First-principles data

ordered Mg0.2Cd0.8O (I-4, no. 82) by MACE-MPA-0 (machine-learned potential) → Voigt–Reuss–Hill shear modulus 22.89 GPa, Young's modulus (Voigt–Reuss–Hill average) 63.63 GPa, C11 119.6 GPa, C12 79.38 GPa, C13 89.29 GPa, C33 112.4 GPa
As3Ga8P2Sb3 (P3m1, no. 156) by MACE-MPA-0 (machine-learned potential) → Voigt–Reuss–Hill shear modulus 29.34 GPa, Young's modulus (Voigt–Reuss–Hill average) 75.19 GPa, C11 92.58 GPa, C12 38.47 GPa, C13 31.87 GPa, C33 129.3 GPa
wurtzite zinc sulfide by AM05 → Voigt–Reuss–Hill shear modulus 34.56 GPa, Young's modulus (Voigt–Reuss–Hill average) 89.91 GPa, C11 123.6 GPa, C12 55.74 GPa, C13 43.18 GPa [experimental value: shear modulus 33.3 GPa (single crystal), Young's modulus 87.3 GPa (single crystal), C11 122 GPa (single crystal, ultrasonic), C12 66.3 GPa, C13 50.9 GPa]
C4MoNbW2 (Cmm2, no. 35) by MACE-MPA-0 (machine-learned potential) → Voigt–Reuss–Hill shear modulus 171.8 GPa, Young's modulus (Voigt–Reuss–Hill average) 451.4 GPa